DFT results

hexagonal CsMgCl3 in P63/mmc, -4.5% biaxial strain in the (0001) plane, other dimensions held | revTPSS | computed band gap 5.81 eV [experiment: unstrained CsMgCl3 (P63/mmc): band gap = 8.5 eV]
K2Hg3Pb2S8 in C2, No. 5 | r2SCAN+D3(BJ) | hole mass (harmonic mean over directions) 0.943 m_e
WC-type vanadium mononitride | WC | mean Fermi velocity 2.438 10⁵ m/s
RbLiTa2O6 in Amm2, No. 38, -1% equibiaxial strain in (001) | GGA-PBE | volume 13.0 Å³ per atom